Compound, Symmetry, System, Functional, Remark, Result, experiment
Nb2WCN2, P3m1, -, MACE-MPA-0 (machine-learned potential), -, volume 10.7 Å^3/atom, -
SiO2, -, "film, in (010) orientation,, about 9 Å thick", HSE06 hybrid DFT, -, computed band gap Eg 3.23 eV, -
Cd5SeTe4, R3m, -, bond-order (force field), -, volume 32.7 Å^3/atom, -
Ir3In, Pm-3m, "Zn substituting for In, 1 in 8", LAK, -, DOS within ~0.4 eV of EF 0.894 states/eV per atom, -
indium gallium nitride InGa4N5, I-4, "C dopant on a N site (CN) (next to 4 Ga), 1 in 15", r2SCAN meta-GGA, -, unit cell dimension a 7.306 angstrom; cell length c 4.598 angstrom; average distance from the dopant site to its 4 nearest neighbors 1.985 angstrom; ΔV/V (per-atom volumes) 0.772 %, -
tantalum oxide TaO2, I4_1/amd, "(1 1 0) surface plane, 7.1 Å film", rev-vdW-DF2, -, DOS within ~0.2 eV of EF 0.147 states/eV per atom, -
indium gallium aluminum arsenide InGaAlAs3, Imm2, "(1 0 0) surface plane, 10.3 Å film", DFT-LDA, -, conduction band minimum below the vacuum level 4.38 eV, -
PbSnSSe, R3m, "(11-20) surface plane, 4.3 Å film", DFT (PBE), -, mean nearest-neighbour (NN) spacing 2.693 angstrom; distance between the top and bottom atomic planes of the slab 2.102 angstrom; minimum interatomic distance 2.624 angstrom, -
manganese zinc selenide MnZn4Se5, R3m, -, DFT (PBE), -, unit cell dimension a 4.076 angstrom; cell length c 50.01 angstrom, -
hafnium titanium oxide HfTiO4, I4_1/amd, "(1 1 0) surface plane, 7.1 Å film", DFT (PBEsol), -, computed smallest valence-to-conduction band gap at the same k-point 3.097 eV, -
Bi2Sb2S3Te3, Cm, "ultrathin sheet, 2 layers", PBE+D3(BJ), -, cleaving energy 0.39 J m-2, -
SnGeSi10, Cm, -, GFN1-xTB (tight binding), -, Voigt–Reuss–Hill shear modulus 39.28 GPa; Young's modulus E in the Hill approximation 101.4 GPa; Poisson's ratio (Voigt–Reuss–Hill average) 0.291; Vickers hardness (empirical model) 5.931 GPa, -
barium manganese arsenide BaMn2As2, I4/mmm, -, DFT (PBE), not the ground state, unit cell dimension a 3.904 angstrom; cell length c 13.54 angstrom; D_calc 6.392 g/cm³; mean nearest-neighbour (NN) spacing 2.613 angstrom; minimum interatomic distance 2.422 angstrom, "a = 4.169, c = 13.473 Å (tetragonal ThCr2Si2-type, single crystal, 293 K, single-crystal x-ray diffraction)"
2H-Ge, -, "(10-10) surface plane, 13.8 Å film, hydrogen-capped", HSE03, -, E_vac − E_VBM 4.43 eV, -
GeSb2Te4, R3m, "ultrathin sheet, 1 layer", r2SCAN meta-GGA, doubtful, conduction band minimum below the vacuum level 4.13 eV, -
Hf4Se3Te5, P3m1, "neutral Te antisite on the Se site (TeSe) (site 3 of 3), 36-atom cell, from the pure elements", PET-OMat-S (machine-learned potential), doubtful: it includes the strain energy of another functional's geometry, defect formation energy 0.90 eV, -
zirconium tungsten carbide Zr4WC5, R-3m, "Ti dopant on a Zr site (TiZr) (site 1 of 2), 1 in 16", DFT (PBE), -, unit cell dimension a 3.270 angstrom; cell length c 39.94 angstrom; average distance from the dopant site to its 6 nearest neighbors 2.260 angstrom; ΔV/V (per-atom volumes) -0.812 %, -
Ga3AlO6, R3, "neutral Ga vacancy (site 2 of 3), 40-atom cell, from the pure elements", MACE-MPA-0+D3(BJ) (machine-learned potential), -, defect formation energy 9.47 eV, -
indium gallium selenide InGaSe2, R3m, "ultrathin sheet, 2 layers", HSE06@PBE, doubtful, conduction band minimum below the vacuum level 4.43 eV, -
strontium iron arsenide SrFe2As2, I4/mmm, "neutral Sr vacancy (VSr), 25-atom cell", r2SCAN meta-GGA, "doubtful: the cells may be in different spin or electronic states, so their differences needn't come from the stated change", DOS within ~0.4 eV of EF 0.783 states/eV per atom; spin polarization around the Fermi energy -30.86 %; M_tot per cell 24.27 μB; largest on-site spin moment 2.478 μB, -
Al2Ga2SiO8, C2/m, "Sn dopant on a Ga site (SnGa), 1 in 4", DFT (PBE), -, unit cell dimension a 12.34 angstrom; lattice parameter b 2.946 angstrom; cell length c 9.464 angstrom; average distance from the dopant site to its 4 nearest neighbors 2.044 angstrom; ΔV/V (per-atom volumes) 3.595 %, -
3C-SiC, -, "(1 1 0) surface plane, 9.3 Å film, hydrogen-capped", PBE0@PBE, -, E_vac − E_VBM 6.08 eV, -
rock-salt CrN, Fm-3m, "Mo substituting for Cr, 1 in 16", SevenNet-0 (machine-learned potential), not the ground state, energy of substitution 0.21 eV, -
beta-GaN, -, "(1 1 0) surface plane, 6.4 Å film", DFT-LDA, -, E_vac − E_VBM 6.10 eV, GaN (P63mc): ionisation energy = 7.5 eV (p-type; sum of electron affinity and band gap)
Ni-Ti compound NiTi2, Fm-3m, -, DFT (PBE), -, DOS within ~0.2 eV of EF 1.827 states/eV per atom; mean magnitude of the group velocity on the Fermi surface 2.065 10⁵ m/s, -
HfTi2Si3O12, P1, -, DFT (PBE), doubtful: it includes the strain energy of another functional's geometry, ΔEf -2.87 eV per atom, -
C15 CeAl2, -, "neutral Ce vacancy (VCe), 24-atom cell, Ce-rich", MACE-MPA-0 (machine-learned potential), -, defect formation energy 2.31 eV, -
BiSbI6, R3, "ultrathin sheet, 2 layers", PBEsol+D3, -, computed band gap Eg 2.18 eV, -
BC8 Si, -, "(0 0 1) surface plane, 10.0 Å film, hydrogen-capped", HSE06 hybrid DFT, -, computed band gap Eg 0.95 eV, bulk Si (Ia-3): band gap = 0.03 eV (far-infrared transmission)
indium gallium oxide InGa3O6, Cm, "Si dopant on a Ga site (SiGa) (site 1 of 3), 11.1% Si", DFT (PBEsol), -, unit cell dimension a 11.57 angstrom; lattice parameter b 3.131 angstrom; cell length c 6.726 angstrom; average distance from the dopant site to its 6 nearest neighbors 1.838 angstrom; ΔV/V (per-atom volumes) -0.982 %, -
CrB-type NiB, -, "(1 0 0) surface plane, 5.8 Å film", DFT (PBE), -, work function Φ 5.08 eV, -
indium gallium aluminum phosphide InGa2Al3P6, P31m, "neutral P vacancy (VP) (next to 3 Al and 1 Ga), 36-atom cell", DFT (PBE), -, computed largest Eg near the Fermi energy 0.940 eV; computed energy separation between the highest filled and lowest empty states 0.000 eV, -